DFT results

1. ZnO [F-43m], at 6 GPa: PBEsol elastic stiffness constant C44 56.65 GPa, Voigt-Reuss-Hill Poisson ratio ν_VRH 0.409, longitudinal acoustic velocity (polycrystalline average) 6.046 km s⁻¹, polycrystalline shear wave velocity 2.368 km s⁻¹, elastic Debye temperature θD 355.6 K; vs lab value: ZnO (P63mc) at ambient pressure: Poisson's ratio = 0.34, longitudinal speed of sound = 6.4 km/s (300 K), transverse speed of sound = 2.945 km/s (300 K), Debye temperature = 419 K (298 K, from elastic constants, sound velocities)
2. CdF2 [#136]: WC volume per atom 14.9 Å³/atom; vs lab value: CdF2 (Fm-3m): volume = 13.03 Å³/atom (diffraction)